DFT results

With PBEsol, we obtain for N substituting for B in RuB2 (Pmmn) (1 in 16) a cell parameter a of 2.842 Å, a b of 4.607 Å, a lattice parameter c of 4.079 Å, a ⟨d_NN⟩ (dopant site, 3-fold coordination) of 1.539 Å and a relative change in volume per atom of 0.553 %.
With r2SCAN+rVV10, we obtain for the (11-20) LaY4N5 surface (R-3m, #166) (7.0 Å thick) an ionisation energy of 2.84 eV.
With PBE, we obtain for Cd9ZnHg2S12 (Cm, #8) a m_e* of 0.11 m_0.
With PBEsol, we obtain for the point defect P(C) in Hf2CN (R-3m, #166) (1/7 substitution) an energy of substitution of 1.49 eV.
Experiment gives RhGe (Pnma) a volume of 15.01 Å³/atom (diffraction). Calculations on B20 RhGe (P213) with r2SCAN yield a volume per atom of 14.8 Å3/atom.
With PBEsol, we obtain for a neutral Be vacancy (12-fold site) in Be12Ti (C2/m) (26-atom cell) a density of states N(E) averaged over approximately E_F ± 0.4 eV of 0.223 states/eV per atom.
With PBE, we obtain for the point defect Fe(Mn) in MnTe (manganese telluride) (P-3m1, #164) (biaxial ε_∥ = -3% on (0001), doping level 1/18) an energy of substitution of 0.75 eV.
With MACE-MPA-0 (machine-learned potential), we obtain for the (010) face of Ta2O5 (tantalum pentoxide) (Pmmn, #59) (13.1 Å thick) (remark: doubtful) a surface energy γ of 0.69 J m⁻².
With PBE, we obtain for a sheet of CrRu2O6 an average distance from each atom to its closest neighbor of 1.939 Å, a vertical height h between the lowest and highest atoms of 2.013 Å, a cell parameter a of 5.117 Å and a mean bond length at the Ru site for 6-fold coordination of 2.013 Å.
With LDA, we obtain for Li2AgIn2 (R3m, #160) a density of states N(E) averaged over approximately E_F ± 0.4 eV of 0.229 states/eV per atom.
With PBEsol, we obtain for P substituting for C (next to 3 Ta and 3 Ti) in TiTaNbC3 (P3m1) (8.33% P) a cell parameter a of 3.156 Å, a lattice parameter c of 7.686 Å, a ⟨d_NN⟩ (dopant site, 6-fold coordination) of 2.368 Å and a relative change in volume per atom of 3.773 %.
Calculations on the (010) PdNiGe2 surface (Pmc2_1, #26) (18.0 Å thick) with MACE-MPA-0 (machine-learned potential) yield a surface energy γ of 1.31 J m⁻².
Calculations on the point defect V(S)^0 in a sheet of MoSSe (36-atom supercell, referenced to the pure elements) with MACE-MPA-0 (machine-learned potential) yield an E_f of 2.77 eV.
With PW91, we obtain for a sheet of ZrSSe a CBM depth below vacuum of 5.30 eV.
With HSE06+D3(BJ), we obtain for Zn substituting for Al (site 2 of 4) in Al4Te2SeS (P3m1) (1 in 16) (remark: doubtful) a net spin magnetic moment per cell of 0.500 μ_B and a largest single-site spin moment (m_max) of 0.040 μ_B.
With PBE, we obtain for Na2AgAs (Cmcm, #63) a bulk modulus of 29 GPa.
Calculations on a (001) film of ZrNi (~8 Å thick, outermost Ni replaced by Si) with LDA yield a work function of 4.14 eV.
Calculations on the (111) Rb2OsBr6 surface (Fm-3m, #225) (6.0 Å thick) with PBEsol yield a work function of 5.01 eV.
With PBE, we obtain for Cs2ZrPAs (Immm, #71) a cell parameter a of 5.174 Å, a b of 5.330 Å, a lattice parameter c of 15.01 Å, a mass per unit volume of 3.715 g/cm³, an average distance from each atom to its closest neighbor of 2.982 Å and a separation of the closest pair of atoms of 2.587 Å.
With PET-OMAD-S (machine-learned potential), we obtain for the (010) Ti3MoN2 surface (Imm2, #44) (6.2 Å thick) a surface energy γ of 1.99 J m⁻².
Calculations on the (0001) surface of D019 Fe3Ga (P63/mmc) (8.2 Å film) with PW91 yield a density of states N(E) averaged over approximately E_F ± 0.2 eV of 0.830 states/eV per atom, a spin polarization near the Fermi level of -36.68 % and a largest single-site spin moment (m_max) of 2.455 μ_B.
With revPBE, we obtain for the point defect V(Pt)^0 in L12 Pt3Fe (Pm-3m, #221) (Fe-rich environment, 32 atoms per supercell) (remark: doubtful: it includes the strain energy of another functional's geometry) an E_f of 0.79 eV.
With SevenNet-l3i5 (machine-learned potential), we obtain for a neutral Fe-on-Al antisite in L12 AlFe3 (Pm-3m) (32-atom cell, Fe-rich) an E_f of 0.12 eV.
With PBEsol, we obtain for titanium-site vanadium in ordered Zr0.5Ti0.5O2 (Pmma, #51) (1/8 substitution) (remark: doubtful: the moment doesn't fit the electron count, so bands are partly filled on this k-mesh) a net spin magnetic moment per cell of 0.778 μ_B and a largest single-site spin moment (m_max) of 0.589 μ_B.